First-principles data

ZrS2, sheet, two layers, turned 180°, S over S by LDA+SOC -> electron affinity 5.71 eV
monoclinic Sc<sub>2</sub>NbVSi<sub>4</sub> in Pm, monoclinic, (1,1) superlattice by PET-OMAD-S (machine-learned potential) -> shear modulus (Hill average) 83.45 GPa, Young's modulus (Hill average) 207.4 GPa, highest zone-centre vibration of the computed cell 428.2 cm⁻¹
Ce<sub>2</sub>TeI<sub>2</sub>, nanosheet, bilayer, 0° twist, I atop I by LDA (VWN) -> magnetic moment 0.45 μB/atom
GaS, nanosheet, bilayer, 180° twist, S on top of S by MS2 -> theoretical band gap 2.44 eV
InSe, nanosheet, bilayer, 0° twist, Se atop Se by PET-OMat-S+D3(BJ) (machine-learned potential) -> binding energy of the two layers 0.185 J/m²
Bi2SeTe2, sheet, two layers, parallel, Te over Se by revPBE+D3(BJ) (remark: doubtful) -> electron affinity 4.89 eV
rock-salt BaTe in Fm-3m by CHGNet 0.3.0 (machine-learned potential) -> volume 46.4 Å³/atom [experiment: volume 42.62 Å³/atom (diffraction)]
monoclinic Th<sub>2</sub>P<sub>2</sub>SeS in P2<sub>1</sub>/m, monoclinic, (2,2) superlattice by DFT (PBEsol) -> formation energy -1.56 eV/atom
As2SSeI2 in Pmn21 by DFT-LDA (remark: doubtful: it includes the strain energy of another functional's geometry) -> formation energy -0.37 eV/atom
HfZrSiGeO8 in I-4, 1 + 1 superlattice by DFT (PBEsol) -> formation energy -2.97 eV/atom
trigonal Be<sub>2</sub>YNbSi<sub>2</sub> in P-3m1, trigonal by optB88-vdW -> density of states within about 0.4 eV of the Fermi level 0.248 states/eV per atom
tetragonal AgPtCuAl in P4/mmm, tetragonal, (2,2) superlattice by DFT-LDA (remark: doubtful: the k-mesh, or the interpolation on it, may be too coarse) -> density of states within about 0.4 eV of the Fermi level 0.275 states/eV per atom